Simulation summary

ScYInGa in #99, on the lattice of LaYInGa; rSCAN; N(E) within ~0.2 eV of EF 0.648 states/eV per atom; mean Fermi velocity ⟨vF⟩ 4.278 10⁵ m/s
rhombohedral lanthanum iron oxide, +2.4% biaxial strain in the (0001) plane; PBEsol; N(E) within ~0.2 eV of EF 0.542 states/eV per atom; spin polarization around the Fermi energy -64.47 %; max. atomic spin moment ms 2.662 Bohr magnetons [observed: unstrained LaFeO3 (Pnma): ordered moment 3.77 μB (powder, for Fe, time-of-flight neutron diffraction)]